{"compound": "cesium hexaiodoplatinate(IV)", "space_group": "Fm-3m", "method": "r2SCAN", "computed widest gap in the density of states around EF [eV]": 1.573, "computed energy separation between the highest filled and lowest empty states [eV]": 0.738, "expt.": "optical gap = 1.3 eV (powder, UV-vis-NIR with integrating sphere)"}
{"compound": "gallium monosulfide", "space_group": "R-3m", "system": "vanadium-on-S substitution, 25% V", "method": "r2SCAN+D3(BJ)-ATM", "remark": "doubtful: the moment doesn't fit the electron count, so bands are partly filled on this k-mesh", "net spin magnetic moment per cell [Bohr magnetons]": 1.889, "maximum local spin moment [Bohr magnetons]": 1.735}
{"compound": "ordered Sn0.25Si0.75", "space_group": "P3m1", "system": "Al-on-Sn substitution (AlSn) (site 2 of 2), 1 in 8", "method": "HSE06", "substitution energy [eV]": -0.02}
{"compound": "CuAgAl2STe3", "space_group": "P1", "method": "PBEsol", "bulk elastic modulus [GPa]": 59}
{"compound": "(100) MgZn2SSe2 surface", "space_group": "I-4m2", "system": "6.0 Å film", "method": "HSE03", "valence band maximum below the vacuum level [eV]": 6.32}
{"compound": "ordered In0.25Al0.75Te", "space_group": "P6_3mc", "system": "Bi-on-Te substitution (BiTe) (site 1 of 4), 1 in 24", "method": "SevenNet-l3i5+D3(BJ) (machine-learned potential)", "substitution energy [eV]": 1.41}
{"compound": "AlB2-type chromium diboride", "method": "LDA", "DOS within ~0.4 eV of EF [states/eV per atom]": 0.841, "spin polarisation near the Fermi level [%]": 15.17, "maximum local spin moment [Bohr magnetons]": 0.199, "expt.": "ordered moment = 0.5 μB (for Cr, in a cycloidal order, by neutron scattering, on a very thin sample)"}
{"compound": "La2Pd3AgP4 (lanthanum palladium silver phosphide)", "space_group": "C222", "system": "Cu-on-Pd substitution (CuPd) (4-fold site), 1 in 9", "method": "PET-OMat-S (machine-learned potential)", "substitution energy [eV]": 0.76}
{"compound": "CrNbCN", "space_group": "R3m", "system": "neutral Cr-on-Nb antisite (CrNb), 28-atom cell", "method": "PBEsol", "remark": "doubtful", "DOS within ~0.4 eV of EF [states/eV per atom]": 0.517, "spin polarisation near the Fermi level [%]": 23.48, "net spin magnetic moment per cell [Bohr magnetons]": 11.84, "maximum local spin moment [Bohr magnetons]": 1.889}
{"compound": "ScHfP2 (scandium hafnium phosphide)", "space_group": "I4_1/amd", "system": "(110) surface plane, 5.5 Å film", "method": "LDA", "DOS within ~0.2 eV of EF [states/eV per atom]": 0.463}
{"compound": "ordered YAgTe1.5Se0.5", "space_group": "P-3m1", "method": "PBEsol", "volume [Å³ per atom]": 26.4}
{"compound": "ordered Cd0.75Zn0.25Se0.75Te0.25", "space_group": "R3m", "system": "neutral Te vacancy defect (VTe), 32-atom cell, from the pure elements", "method": "r2SCAN", "formation energy [eV]": 2.47}